DFT results

BaHfZn2 (space group No. 123) (+1% strain applied along the [110] axis) was studied in GGA-PBEsol, where its V/N equals 22.7 A^3/atom. Pb3ZrSn2O9 (space group P-3m1) was studied in GGA-PBE, where its V/N equals 14.3 A^3/atom. Cs2Zn3ZrF12 (space group No. 166) (+3.6% biaxial (0001) strain at constant perpendicular cell length) was studied in HSE06 hybrid DFT, where its computed min. direct gap equals 5.969 eV. Within DFT-LDA, demicheleite-(Cl) (BiSCl) is found to have a V/N of 24.3 A^3/atom. In the lab, BiSCl (Pnma) shows a volume of 25.33 Å³/atom (diffraction). Within r2SCAN meta-GGA, ordered In0.6Ga0.2Al0.2P (space group No. 44) is found to have a unit cell dimension a of 4.041 Å, a length of lattice vector b of 4.041 Å, a unit-cell edge length c of 28.71 Å, a density of 4.222 g/cm^3, an average nearest-neighbor distance of 2.451 Å and a shortest bond length from P to its first coordination sphere of 2.393 Å. Within r2SCAN meta-GGA, La3Ru8B6 (space group No. 69) (+5.4% [100]/[001] shear strain) is found to have an average nearest-neighbor distance of 2.294 Å, a shortest bond length from La to its first coordination sphere of 3.030 Å and a maximum first-shell bond length around lanthanum of 3.718 Å. beta-tin Si (+1% isotropic strain within the (001) plane) was studied in GFN1-xTB (tight binding), where its min. optical phonon freq. at Γ (imag. as negative) equals 127.3 cm^-1. cotunnite-type SrH2 (space group No. 62) was studied in RPBE, where its orientationally averaged effective hole mass (harmonic average) equals 3.810 mₑ. VSn2S5Se (space group No. 156) (-2.4% strain applied along the [1-100] axis) was studied in DFT-LDA, where its net magnetic moment μ equals 0.11 μB/atom. YRu2P2 (space group No. 139) (-2% strain applied along the [001] axis) was studied in r2SCAN meta-GGA, where its unit cell dimension a equals 4.048 Å, its unit-cell edge length c equals 9.379 Å, its density equals 7.626 g/cm^3, its average nearest-neighbor distance equals 2.490 Å, its shortest bond length from Ru to its first coordination sphere equals 2.339 Å and its maximum first-shell bond length around ruthenium equals 2.339 Å. WSSe (space group No. 164) (-2.4% isotropic strain within the (0001) plane) was studied in PBE+D3(BJ), where its unit cell dimension a equals 3.139 Å, its unit-cell edge length c equals 12.58 Å, its density equals 9.125 g/cm^3, its average nearest-neighbor distance equals 2.438 Å, its shortest bond length from S to its first coordination sphere equals 2.397 Å and its maximum first-shell bond length around sulfur equals 2.397 Å. Within GGA-PBE, ordered Ga2P0.5Sb0.5Bi (space group No. 121) (+4.5% strain applied along the [001] axis) is found to have a V/N of 29.6 A^3/atom.